Calculated properties

We ran r²SCAN+rVV10 on Al2ZnSiP4 (P2221) (remark: without LO-TO splitting) and found that its highest zone-center phonon is 488 cm-1.

When BeNa2SiO4 (I-4) is calculated with DFT-r2SCAN (remark: without LO-TO splitting), the highest zone-center phonon is 921 cm-1.

When sodium nitrate (Ama2) is calculated with DFT-r2SCAN (remark: without LO-TO splitting), the highest zone-center phonon is 1495 cm-1. Experiment gives NaNO3 (R-3c) a highest zone-centre phonon of 1384 cm⁻¹ (powder, film, micro-Raman).

We ran DFT-r2SCAN on CsKWO4 (Cmcm) (remark: without LO-TO splitting) and found that its highest zone-center phonon is 939 cm-1.

When PbN3Br (Pnma) is calculated with r²SCAN+rVV10 (remark: without LO-TO splitting), the highest zone-center phonon is 2191 cm-1.

We ran r²SCAN+rVV10 on gallium phosphate (I-4) (remark: without LO-TO splitting) and found that its highest zone-center phonon is 1061 cm-1.

We ran DFT-r2SCAN on BaSbF5 (Pbcm) (remark: without LO-TO splitting) and found that its highest zone-center phonon is 528 cm-1.

We ran DFT-r2SCAN on PaBiO4 (R-3m) (remark: without LO-TO splitting) and found that its highest zone-center phonon is 589 cm-1.